Computed values

According to DFT-r2SCAN, NaCl-type scandium monoarsenide (-2% biaxial strain in the (001) plane) has an intrinsic resistivity at 300 K of 15.0 uOhm cm. Measurements on unstrained ScAs (Fm-3m) find a resistivity of 219 μΩ cm (powder, 300 K, four-lead).

At the DFT-PBEsol level, HfMoN2 [P-6m2] (remark: doubtful) shows an intrinsic resistivity at 300 K of 55.1 uOhm cm.

At the DFT-PBEsol level, beryllium [P6_3/mmc, hexagonal] (remark: doubtful) shows an intrinsic resistivity at 300 K of 3.4 uOhm cm. Experimentally, it has a resistivity of 4 μΩ cm (α hcp, 293 K).

At the DFT-r2SCAN level, inverse perovskite InTi3C shows an intrinsic resistivity at 300 K of 43.9 uOhm cm.

At the DFT-PBEsol level, TaSiC2 [R-3m, rhombohedral] shows an intrinsic resistivity at 300 K of 16.7 uOhm cm.

At the DFT-PBEsol level, AlB2-type ScB2 [P6/mmm] (-1.6% biaxial strain in the (10-10) plane) shows an intrinsic resistivity at 300 K of 7.1 uOhm cm. When unstrained ScB2 (P6/mmm) is measured, the resistivity is 55 μΩ cm (293 K, approximate, read from a figure).

According to DFT-PBEsol, rock-salt ZrC [Fm-3m] (-1.5% uniaxial strain along [110]) has an intrinsic resistivity at 300 K of 15.6 uOhm cm. Measurements on unstrained ZrC (cubic, Fm-3m) find a resistivity of 63 μΩ cm.

According to DFT-r2SCAN, CaF2-type nickel disilicide (at 8 GPa) has an intrinsic resistivity at 300 K of 11.0 uOhm cm. Measurements on NiSi2 (Fm-3m) at ambient pressure find a resistivity of 50 μΩ cm (approximate).